| crystal | symmetry | case | method | remark | result | experiment |
|---|---|---|---|---|---|---|
| Co3 Ni2 Si10 | C2/m, no. 12 | - | DFT (r2SCAN) | - | ΔHf -0.43 eV/atom | - |
| PbSi5C5Sn | P3m1 | - | DFT (PBE) | - | DOS within ~0.4 eV of EF 0.128 states/eV per atom | - |
| zirconium silicon sulfide | P4/nmm, no. 129 | -1% biaxial strain parallel to (001) | DFT-LDA | - | strain component in the direction normal to (001) 0.695 % | - |
| HfCoRuSi2 | Cmme | - | PET-OMat-S (machine-learned potential) | - | cell volume per atom 14.5 Å3/atom | - |
| ordered AlP0.5As0.5 | R3m, no. 160 | uniaxial [11-20] strain of -0.75% | GFN1-xTB (tight binding) | - | E_strained − E_unstrained 0.350 meV atom⁻¹; uniaxial stress σ (positive in tension) -0.704 GPa | - |
| ordered AlP0.75As0.25 | Pm, no. 6 | - | DFT (PBEsol) | - | crystallographic density Dx 2.713 g/cm³; mean nearest-neighbour distance 2.380 Å; length of lattice vector a 9.570 Å; b lattice parameter 3.909 Å; cell parameter along the c axis 9.573 Å; β (conventional cell) 109.5 ° | - |
| Al8C3Si3 | Cm | +3% biaxial strain in the (001) plane | DFT (PBEsol) | - | length of lattice vector a 19.75 Å; b lattice parameter 3.583 Å; cell parameter along the c axis 6.053 Å; crystallographic density Dx 2.633 g/cm³; mean nearest-neighbour distance 2.140 Å; minimum first-shell distance around Si 2.467 Å | - |
| CoPtNi6 | Pmm2 | - | PET-OMat-S (machine-learned potential) | - | ΔHf -0.01 eV/atom | - |
| Al1 Ga1 In1 P3 | Imm2, no. 44 | - | r2SCAN+D3(BJ) | doubtful | conduction-band effective mass 0.37 m0 | - |
| ordered ScTa0.5Nb0.5O4 | P2, no. 3 | - | DFT (r2SCAN) | - | length of lattice vector a 4.821 Å; b lattice parameter 5.700 Å; cell parameter along the c axis 5.114 Å; crystallographic density Dx 5.812 g/cm³; mean nearest-neighbour distance 1.951 Å; β (conventional cell) 91.28 ° | - |
| platinum monogermanide | F-43m, no. 216 | - | MS2 | doubtful: it includes the strain energy of another functional's geometry | ΔHf -0.06 eV/atom | PtGe (Pnma): formation enthalpy -90.79 kJ/mol, or -0.4705 eV/atom (direct synthesis calorimetry) |
| As1 Br1 V1 | Cmmm, no. 65 | at 1 GPa | HSE03 | - | calculated Eg 0.00 eV | - |
| ordered WGe0.5Si1.5 | Cmmm, no. 65 | - | SevenNet-0 (machine-learned potential) | - | cell volume per atom 14.2 Å3/atom | - |
| Al1 Ca1 Ga1 Te4 | I222, no. 23 | - | MACE-MPA-0 (machine-learned potential) | - | cell volume per atom 32.6 Å3/atom | - |
| ordered PtTe0.5Se1.5 | P2/m, no. 10 | - | r2SCAN+D3(BJ) | doubtful | DOS within ~0.4 eV of EF 0.234 states/eV per atom | - |
| ordered Cd0.5Hg0.5Te | P3m1, no. 156 | - | DFT (PBE) | - | crystallographic density Dx 6.442 g/cm³; mean nearest-neighbour distance 2.873 Å; length of lattice vector a 4.690 Å; cell parameter along the c axis 7.688 Å; mean Hg-site bond distance (CN = 4) 2.880 Å | - |